| formula | symmetry | case | theory | computed energy gap [eV] | experiment |
|---|---|---|---|---|---|
| La3Au3SbAs2H3 | R3, no. 146 | - | HSE06 | 0.7 | - |
| ordered Sr2Cd0.5Hg0.5As2 | Cm, no. 8 | +0.5% (001) biaxial strain | r2SCAN | 0.6 | - |
| tetragonal SrC2 | I4/mmm, no. 139 | -1.5% (001) biaxial strain | SCAN0 | 3.8 | - |
| In3Al2Bi2 | C2/m, no. 12 | fixed In3Ga2Bi2 cell | PBEsol | 0.0 | - |
| V2GaC | P63/mmc | +3.6% uniaxial strain along [11-20] | HISS | 0.0 | - |
| Ga3BN2P2 | P3m1, no. 156 | - | r2SCAN+D3(BJ) | 0.0 | - |
| Nb4B2SnAs | P-6m2, no. 187 | - | r2SCAN | 0.0 | - |
| Y2PtCuAl4 | Amm2, no. 38 | - | HSE06 | 0.0 | - |
| SnGe2C | R3m, no. 160 | under 2 GPa | HSEsol | 0.0 | - |
| HfIr2B2 | I4/mmm | - | r2SCAN | 0.0 | - |
| B3N2P | I-4m2, no. 119 | +3% uniaxial strain parallel to [100] | HSE06@PBE | 2.1 | - |
| ordered Ga0.25Al0.75N | P-4m2, no. 115 | - | HSE06 | 4.5 | Ga0.25Al0.75N (alloy, wurtzite, P63mc): band gap 5.25 eV (film, 300 K, deep-UV photoluminescence) |
| GaAlPBi | Pmm2, no. 25 | - | HSE06 | 0.3 | - |
| ZnAl2Se2S2 | P2, no. 3 | - | WC | 2.2 | - |
| KZn2BO3Br2 | R32 | - | HSE06 | 5.3 | optical gap 5.93 eV (UV absorption) |
| NiTa2O6 | C2/m, no. 12 | - | HSE06 | 4.5 | - |
| KMg4Sb3 | R-3m, no. 166 | - | GW (G0W0@r2SCAN) | 1.6 | - |
| Li2CdSiSe2Te2 | Fmm2 | - | r2SCAN+D3(BJ) | 1.4 | - |
| CaAl2Ge2O8 | P-3, no. 147 | - | HSE06 | 5.7 | - |
| CdCuZn2 | P4/mmm, no. 123 | fixed AgCuZn2 cell | HSE03 | 0.0 | - |
| InBr2I | P63/mmc | - | HISS | 2.5 | - |
| ordered In0.75Ga0.25P0.25As0.75 | P3m1, no. 156 | - | r2SCAN | 0.2 | - |
| ordered In0.5Ga0.5B2N3 | Cm, no. 8 | - | HSEsol+SOC | 1.8 | - |
| Mg3In2Se6 | R3, no. 146 | - | r2SCAN | 1.5 | - |
| Ge | - | - | HSE06 | 0.7 | - |
| Rb2InBiI6 | R3, no. 146 | - | HSE06 | 1.6 | - |
| Ti4Fe | I4/m, no. 87 | +0.8% (001) biaxial strain | r2SCAN | 0.0 | - |
| Fe3Ga | Immm, no. 71 | +2% uniaxial strain parallel to [010] | PBEsol+DMFT | 0.0 | - |
| ordered TlGaSe1.5Te0.5 | R3m, no. 160 | +2.4% (0001) biaxial strain | HSE06+D3(BJ) | 0.3 | - |
| ordered CsSr0.5Ca0.5Br3 | Fm-3m, no. 225 | - | evGW0@r2SCAN | 7.1 | - |
| In2Ga2BNP4 | Cm, no. 8 | - | HISS | 1.0 | - |
| SrPtGa2Si | I4mm, no. 107 | - | optB88-vdW | 0.0 | - |